First-principles data

ZB indium arsenide, ε_biax = -2% in the (001) plane by GGA-PBE (remark: without LO-TO splitting) => highest zone-center phonon frequency 207 cm⁻¹ [experiment: unstrained InAs (zinc blende, F-43m): highest zone-centre phonon = 218.7 cm⁻¹ (300 K, micro-Raman backscattering)]
InGa₅N₃Sb₃ [Cm] by PET-OMat-S (machine-learned potential) (remark: without LO-TO splitting) => highest zone-center phonon frequency 634 cm⁻¹
Ga₂AlAs₂Sb [I-4m2], ε_biax = +0.5% in the (001) plane by GGA-PBE (remark: without LO-TO splitting) => highest zone-center phonon frequency 342 cm⁻¹
L10 NiFe [P4/mmm], -4.5% biaxial strain in the (001) plane by EAM (force field) (remark: without LO-TO splitting) => highest zone-center phonon frequency 480 cm⁻¹
SiGe [Cm], at 1 GPa by MACE-MPA-0 (machine-learned potential) (remark: without LO-TO splitting) => highest zone-center phonon frequency 411 cm⁻¹ [experiment: Si0.5Ge0.5 (diamond-type random alloy, Fd-3m): highest zone-centre phonon = 490 cm⁻¹ (film, 300 K, Raman scattering)]
2H-SiC [P63mc], +0.75% biaxial strain in the (0001) plane by CHGNet 0.3.0 (machine-learned potential) (remark: without LO-TO splitting) => highest zone-center phonon frequency 697 cm⁻¹ [experiment: unstrained SiC (3C (zinc blende), F-43m): highest zone-centre phonon = 797.5 cm⁻¹ (292 K, FTIR reflectance)]
CdGeN2 [R3m] by PET-MAD-S 1.6 (machine-learned potential) (remark: without LO-TO splitting) => highest zone-center phonon frequency 847 cm⁻¹
AlTaO₄ (aluminum tantalate) [Cmmm] by r²SCAN (remark: without LO-TO splitting) => highest zone-center phonon frequency 862 cm⁻¹
rock salt titanium carbide [Fm-3m] by MACE-MPA-0 (machine-learned potential) (remark: without LO-TO splitting) => highest zone-center phonon frequency 461 cm⁻¹
rock salt magnesium sulfide [Fm-3m], at 10 gigapascals by PBEsol+D3(BJ)-ATM (remark: without LO-TO splitting) => highest zone-center phonon frequency 332 cm⁻¹ [experiment: MgS (Fm-3m) at ambient pressure: highest zone-centre phonon = 240 cm⁻¹ (infrared spectroscopy)]
ordered CdS₀.₇₅Se₀.₂₅ [Pm] by r²SCAN (remark: without LO-TO splitting) => highest zone-center phonon frequency 291 cm⁻¹
Al4HfNbC5 [R3m] by MACE-MPA-0 (machine-learned potential) (remark: without LO-TO splitting) => highest zone-center phonon frequency 692 cm⁻¹
TiO₂ (titanium dioxide) [P2₁/c], using the HfO₂ cell parameters by MACE-MPA-0 (machine-learned potential) (remark: doubtful: a control may not isolate what it is meant to, or may not be quite as described; without LO-TO splitting) => highest zone-center phonon frequency 744 cm⁻¹ [experiment: unstrained TiO2 (rutile, P42/mnm): highest zone-centre phonon = 826 cm⁻¹ (B2g, highest Raman-active mode)]
Sc2BiRuO6 [R3] by MACE-MPA-0 (machine-learned potential) (remark: without LO-TO splitting) => highest zone-center phonon frequency 548 cm⁻¹
ordered Ba₀.₅Sr₀.₅HfO₃ [Cmmm] by MACE-MPA-0 (machine-learned potential) (remark: without LO-TO splitting) => highest zone-center phonon frequency 760 cm⁻¹
tin chromium oxide SnCrO₅ [Pm] by PET-OMAD-S (machine-learned potential) (remark: without LO-TO splitting) => highest zone-center phonon frequency 956 cm⁻¹
MoSSe [P-6m2], ε_[0001] = +1%, uniaxial by GFN1-xTB (tight binding) (remark: doubtful: it relaxed to a cell whose proportions differ from the given one's by over 8%; without LO-TO splitting) => highest zone-center phonon frequency 390 cm⁻¹ [experiment: MoSSe (P3m1): highest zone-centre phonon = 442 cm⁻¹ (film, 1 layer, 10 K, Raman)]
tantalum niobium oxide TaNbO₅ [Pm], ε_biax = +1.2% in the (001) plane by GGA-PBEsol (remark: without LO-TO splitting) => highest zone-center phonon frequency 824 cm⁻¹
LaSc [P4/mmm], -1% biaxial strain in the (001) plane by GGA-PBEsol (remark: without LO-TO splitting) => highest zone-center phonon frequency 162 cm⁻¹
h-scandium nitride [P6₃/mmc] by GGA-PBE (remark: without LO-TO splitting) => highest zone-center phonon frequency 496 cm⁻¹ [experiment: ScN (Fm-3m): highest zone-centre phonon = 340.7 cm⁻¹ (film, spectroscopic ellipsometry)]
Fe₂Co₂PtNi₇ intermetallic [Pmm2] by PET-OMat-S (machine-learned potential) (remark: without LO-TO splitting) => highest zone-center phonon frequency 273 cm⁻¹
D022 TaAl3 [I4/mmm] by EAM (force field) (remark: without LO-TO splitting) => highest zone-center phonon frequency 277 cm⁻¹
Ba2BiSbO6 [R-3], +0.8% biaxial strain in the (10-10) plane by GGA-PBEsol (remark: without LO-TO splitting) => highest zone-center phonon frequency 651 cm⁻¹
CdI2-type hafnium diselenide by optB88-vdW (remark: without LO-TO splitting) => highest zone-center phonon frequency 208 cm⁻¹